CoNi₂Sb₈ (No. 2); BEEF-vdW; N(E) within ~0.4 eV of E_F 0.477 states/eV per atom
Ca₂Ta₂Ni₁₁Pd (No. 139); PBEsol; N(E) within ~0.4 eV of E_F 0.864 states/eV per atom
SnTe2 (Pa-3), +3% biaxial strain in the (111) plane, other dimensions held; PBEsol (remark: doubtful); N(E) within ~0.4 eV of E_F 0.533 states/eV per atom
MgHf₄TiNi₆ (No. 44), -1% isotropic strain within the (001) plane; r2SCAN; N(E) within ~0.4 eV of E_F 0.700 states/eV per atom; ΔE vs. the undeformed cell 1.970 meV atom⁻¹; average in-plane stress (tensile positive) -1.943 GPa
C₁₀H₆Br₂AgI₄N₂ (No. 2), external pressure of 1 GPa; rVV10 (remark: doubtful: the average over energy may be far from the value at the Fermi level itself, and can even change the other way); N(E) within ~0.4 eV of E_F 0.126 states/eV per atom
Ta2NbReSe8 (Pmm2); PBEsol; N(E) within ~0.4 eV of E_F 0.393 states/eV per atom
AgCuHgGeTe4 (C2), C2 order; LDA; N(E) within ~0.4 eV of E_F 0.389 states/eV per atom
NiPt (Pmma), at 9 GPa; PBEsol+SOC; N(E) within ~0.4 eV of E_F 1.613 states/eV per atom; largest on-site spin moment 0.538 μ_B; magnitude of the largest atomic orbital magnetic moment 0.069 μ_B; vs measured: Ni0.5Pt0.5 (alloy, Fm-3m) at ambient pressure: ordered moment 0.28 μB (for Ni, magnetic diffuse neutron scattering)
VMoB₃ (No. 63); HSE12s; N(E) within ~0.4 eV of E_F 0.293 states/eV per atom
AuCu₅Sn₆ (No. 164); PBEsol; N(E) within ~0.4 eV of E_F 0.326 states/eV per atom
ZrScZn4 (P63mc), on the lattice of ScAgZn4; HSE06; N(E) within ~0.4 eV of E_F 0.730 states/eV per atom
CaLaYCu₆ (No. 191); HSE06; N(E) within ~0.4 eV of E_F 0.516 states/eV per atom
VGa₂O₄ (No. 74); N12; N(E) within ~0.4 eV of E_F 0.168 states/eV per atom; spin polarisation near the Fermi level 37.09 %; largest on-site spin moment 2.365 μ_B
BaCrS2 (P4/nmm), spins parallel; LDA; N(E) within ~0.4 eV of E_F 0.343 states/eV per atom; spin polarisation near the Fermi level 17.30 %; largest on-site spin moment 2.981 μ_B
Ca₃Ag₂Zn₂P₄ (No. 164); TPSS; N(E) within ~0.4 eV of E_F 0.091 states/eV per atom
TaNbB4 (Immm); HSEsol+SOC; N(E) within ~0.4 eV of E_F 0.268 states/eV per atom
Mn2IrRh2PtAl2 (P-4m2), P-4m2 order with 100% unlike pairs; HSEsol; N(E) within ~0.4 eV of E_F 0.144 states/eV per atom; spin polarisation near the Fermi level 23.84 %; largest on-site spin moment 4.166 μ_B
Al₄Nb₃C₆ (No. 166); OFR2; N(E) within ~0.4 eV of E_F 0.257 states/eV per atom
Zr₃PtS₄Te₄ (No. 10); r²SCAN+rVV10; N(E) within ~0.4 eV of E_F 0.287 states/eV per atom
Ca₄Mn₄P₄CN₃ (No. 107); LDA; N(E) within ~0.4 eV of E_F 0.496 states/eV per atom; spin polarisation near the Fermi level -8.57 %; largest on-site spin moment 1.069 μ_B
TiAl₂ (No. 141), +0.75% isotropic strain within the (001) plane; PBEsol; N(E) within ~0.4 eV of E_F 0.460 states/eV per atom; ΔE vs. the undeformed cell 1.159 meV atom⁻¹; average in-plane stress (tensile positive) 1.761 GPa
Sc₂Nb₆AsP₃ (No. 38); WC; N(E) within ~0.4 eV of E_F 0.530 states/eV per atom
Ca₂Cu₆P₅ (No. 139), (001) plane strained biaxially by -2.4%, remaining dimensions unchanged; LDA; N(E) within ~0.4 eV of E_F 0.202 states/eV per atom
Hf₂Zr₆ON (No. 123), P4/mmm ordering, 67% unlike pairs; rMS-RPBEl; N(E) within ~0.4 eV of E_F 0.795 states/eV per atom
Ge₅SSe₅Te₄ (No. 156); rev-vdW-DF2; N(E) within ~0.4 eV of E_F 0.513 states/eV per atom
La₅Zn₃ (No. 193); PBEsol; N(E) within ~0.4 eV of E_F 1.373 states/eV per atom
CaCo₂Ge₂ (No. 139); LDA; N(E) within ~0.4 eV of E_F 0.566 states/eV per atom
Ba₆Re₂N₆O (No. 148), (0001) plane strained biaxially by +1.6%, remaining dimensions unchanged; PBEsol; N(E) within ~0.4 eV of E_F 0.512 states/eV per atom; spin polarisation near the Fermi level -4.38 %; largest on-site spin moment 0.026 μ_B; average in-plane stress (tensile positive) 2.380 GPa
beta-iron sesquioxide; PBEsol+SOC; N(E) within ~0.4 eV of E_F 1.238 states/eV per atom; largest on-site spin moment 3.625 μ_B; magnitude of the largest atomic orbital magnetic moment 0.121 μ_B; vs measured: ordered moment 4.02 μB (for Fe, 10 K, neutron powder diffraction)
AsS2 (P42nm); optB88-vdW; N(E) within ~0.4 eV of E_F 0.235 states/eV per atom
ordered HfS₁.₂₅Te₀.₇₅ (No. 156); r²SCAN+rVV10; N(E) within ~0.4 eV of E_F 0.234 states/eV per atom
TiMoGe (No. 62), external pressure of 2.5 GPa; LAK; N(E) within ~0.4 eV of E_F 0.462 states/eV per atom